Simulation summary

When ZrSi2O6 (C222) (at 3 GPa) is calculated with HSE06 hybrid DFT, the theoretical bandgap is 6.77 eV. We ran PBEsol+U on chalcopyrite CuGaSe2 (I-42d) and found that its average volume per atom is 21.5 Å³/atom. Experiment gives it a volume of 21.76 Å³/atom (293 K, diffraction). When Ni3Pt3GeSi5 (#6) (shear strain of +1.2% between the [010] and [001] directions) is calculated with DFT (PBEsol), the strain energy is 0.592 meV atom⁻¹ and the shearing stress is 1.226 GPa. We ran PET-OMat-S (machine-learned potential) on ordered Hf0.5Zr0.5N (#123) and found that its average volume per atom is 11.9 Å³/atom. When VNiPb2O6 (#12) is calculated with r2SCAN meta-GGA, the net magnetic moment μ is 0.00 μB/atom. We ran r2SCAN meta-GGA on InGaAl2P4 (P3m1) (+3% biaxial strain in the (0001) plane) and found that its lowest Γ-point phonon frequency excluding acoustic modes (imaginary reported as negative) is 56.95 cm^-1. We ran r2SCAN meta-GGA on ordered AlAs0.5Sb0.5 (#160) (under uniaxial strain of +2% in the [11-20] direction) and found that its strain energy is 3.046 meV atom⁻¹ and its uniaxial stress (tension positive) is 1.858 GPa. When GeSi2O6 (#21) ((010)-plane biaxial strain: -0.8%) is calculated with DFT (PBEsol), the average electron effective mass is 0.54 m_0. We ran r2SCAN meta-GGA on NbP (P-6m2) (on the lattice of MoP) and found that its average DOS within approximately ±0.2 eV of the Fermi level is 0.233 states/eV per atom and its average vF is 3.956 10⁵ m/s. When NiLu3O6 (#36) is calculated with r2SCAN meta-GGA, the theoretical E_CBM − E_VBM over the mesh k-points only (may exceed the true Eg, taken as 0 if below 0.1 eV) is 1.22 eV. When NbTaSe3 (#11) (under uniaxial strain of +1.5% in the [010] direction) is calculated with DFT (PBE), the average volume per atom is 20.7 Å³/atom. We ran DFT (PBEsol) on AlCoIrW (#99) and found that its formation energy from the elements is -0.46 eV atom⁻¹. When ZnCdAsBr (#160) is calculated with PBEsol+D3 (remark: doubtful), the single-crystal elastic constant C11 is 73.13 GPa, the single-crystal elastic constant C12 is 80.43 GPa, the single-crystal elastic constant C13 is 18.93 GPa, the single-crystal elastic constant C33 is 39.02 GPa and the single-crystal elastic constant C44 is 6.22 GPa. We ran PBE+U on Mn5MgO7F (#160) and found that its net magnetic moment μ is 0.86 μB/atom. We ran DFT (PBEsol) on Nb8C5 (#166) and found that its average DOS within approximately ±0.4 eV of the Fermi level is 0.468 states/eV per atom. When GaInZnTe4 (#5) ((001)-plane biaxial strain: -1.5%) is calculated with r2SCAN meta-GGA, the a-axis lattice constant is 8.628 Å, the lattice constant b is 12.16 Å, the unit cell dimension c is 6.040 Å, the density is 5.702 g cm⁻³, the mean nearest-neighbour distance is 2.661 Å and the minimum first-shell distance around In is 2.797 Å. We ran r2SCAN meta-GGA on Ag2Te (I4/mmm) and found that its average volume per atom is 24.9 Å³/atom. As measured, Ag2Te (P21/c) has a volume of 22.61 Å³/atom (diffraction). When BiSn2Ni6Sb (#25) is calculated with r2SCAN meta-GGA, the density is 9.697 g cm⁻³, the mean nearest-neighbour distance is 2.493 Å, the a-axis lattice constant is 4.188 Å, the lattice constant b is 5.165 Å, the unit cell dimension c is 7.286 Å and the average Sn-site bond length (8 nearest neighbors) is 2.698 Å. When alpha-Ga2O3 (R-3c) is calculated with HSE06@PBE, the theoretical bandgap is 4.41 eV. When it is measured, the band gap is 5.1 eV (α, corundum). We ran DFT (PBEsol) on hexagonal tungsten(VI) oxide (#191) and found that its VRH shear modulus G is 117.3 GPa, its E_VRH is 290.8 GPa, its single-crystal elastic constant C11 is 390.1 GPa, its single-crystal elastic constant C12 is 91.38 GPa and its single-crystal elastic constant C13 is 32.38 GPa. We ran DFT-LDA on ScIn5N6 (#157) and found that its average volume per atom is 14.9 Å³/atom. When SnHfS4 (#164) is calculated with PBE+D3(BJ), the average volume per atom is 22.1 Å³/atom. When a 2D sheet of WTaTe4 (strained -1.5% along both in-plane axes) is calculated with WC, the average DOS within approximately ±0.2 eV of the Fermi level is 0.668 states/eV per atom. When NiCo2Si6 (#164) ((0001)-plane biaxial strain: -1.2%) is calculated with SevenNet-0 (machine-learned potential) (remark: without LO-TO splitting), the highest-frequency Γ mode without LO–TO splitting is 392 cm^-1. We ran PET-MAD-S 1.6 (machine-learned potential) on RuAl (ruthenium aluminide) (#198) and found that its vL (polycrystal) is 6.205 km/s, its shear sound speed (polycrystalline) is 3.270 km/s and its θD^el is 453.3 K. When Ruddlesden-Popper ZrSr2O4 (under an applied pressure of 4 GPa) is calculated with PET-OMat-S (machine-learned potential), the K0 is 135 GPa. When Si7Ge3Sn4 (#160) ((10-10)-plane biaxial strain: +1%) is calculated with DFT (PBEsol), the average DOS within approximately ±0.4 eV of the Fermi level is 0.140 states/eV per atom, the strain energy is 2.007 meV atom⁻¹ and the average in-plane stress (σxx + σyy)/2 (tensile > 0) is 1.259 GPa. We ran DFT-LDA on VTiGe2 (Amm2) (on the lattice of HfTiGe2) and found that its mean nearest-neighbour distance is 2.630 Å and its average V-site bond length (12 nearest neighbors) is 2.865 Å. We ran PET-OMAD-S+D3(BJ) (machine-learned potential) on W4S3Se5 (P3m1) (P3m1 order with 25% unlike pairs) and found that its average volume per atom is 17.9 Å³/atom. When CaBrCl (calcium bromide chloride) (#10) ((001)-plane biaxial strain: -2.4%) is calculated with rSCAN (remark: doubtful), the harmonic average of the effective mass of holes over crystal directions is 1.608 m_0. When Ca4Al6O12S (I-43m) is calculated with PBE0@PBE, the theoretical Eg (direct) is 5.534 eV. We ran r2SCAN meta-GGA on Cs2Fe3HfF12 (C2/m) and found that its net magnetic moment μ is 0.22 μB/atom.